Calculated properties

formula & symmetry & system & experiment & functional & calculated electronic band gap [eV] \\
\hline
W3Ge2Si4 & Cm & biaxial ε∥ = +1.5%, (100) plane & - & optB86b-vdW & 0.00 \\
SrLaCoO4 & Cmcm & - & - & DFT-PBEsol & 0.00 \\
NaCl-type CsF & - & - & band gap = 9.9 eV (rocksalt) & PBE0 & 8.06 \\
wurtzite InAs & - & - & InAs (wurtzite, P63mc): band gap = 0.44 eV (nanostructure, 300 K, polarized photocurrent spectroscopy) & r2SCAN+D3(BJ) & 0.22 \\